Computed values

| crystal | symmetry | case | method | remark | result | measured |
|---|---|---|---|---|---|---|
| cubic PtAu3 | Pm-3m | fixed Ru3Pt cell | DFT (PBE) | doubtful | Voigt-Reuss-Hill Poisson ratio ν_VRH 0.426; polycrystalline longitudinal elastic wave velocity vl 5.004 km/s; speed of sound (shear waves, polycrystal) 1.796 km/s; Debye temperature from elastic wave velocities 251.2 K | - |
| NaCl-type LiBr | - | - | DFT (PBEsol) | - | Voigt-Reuss-Hill Poisson ratio ν_VRH 0.230; polycrystalline longitudinal elastic wave velocity vl 3.860 km/s; speed of sound (shear waves, polycrystal) 2.286 km/s; Debye temperature from elastic wave velocities 278.7 K | Poisson's ratio = 0.255 (NaCl structure, polycrystal, 298 K, Voigt-Reuss-Hill average of single-crystal constants, from single-crystal elastic constants), longitudinal speed of sound = 3.624 km/s (rock salt, 295 K, Hill average of single-crystal elastic constants, ultrasonic pulse), transverse speed of sound = 2.072 km/s (NaCl structure, polycrystal, derived from elastic constants and density, VRH average), Debye temperature = 274 K (NaCl structure, from elastic constants, near 0 K) |
| rock-salt SnSb | - | - | MS2 | - | Voigt-Reuss-Hill Poisson ratio ν_VRH 0.297; polycrystalline longitudinal elastic wave velocity vl 3.786 km/s; speed of sound (shear waves, polycrystal) 2.034 km/s; Debye temperature from elastic wave velocities 222.7 K | SnSb (rhombohedral, incommensurately modulated superlattice, R-3m): Debye temperature = 208 K (calorimetric, specific heat) |
| zinc-blende GaP | F-43m | - | DFT-LDA | - | Voigt-Reuss-Hill Poisson ratio ν_VRH 0.241; calculated Vickers hardness (empirical relation) 8.517 GPa; polycrystalline longitudinal elastic wave velocity vl 6.240 km/s; speed of sound (shear waves, polycrystal) 3.647 km/s; Debye temperature from elastic wave velocities 445.7 K | Poisson's ratio = 0.31 (single crystal), Vickers hardness = 940 kgf/mm² (sphalerite, 50 g load, square pyramid), longitudinal speed of sound = 6.32 km/s (298 K), transverse speed of sound = 3.75 km/s, Debye temperature = 450 K (zincblende) |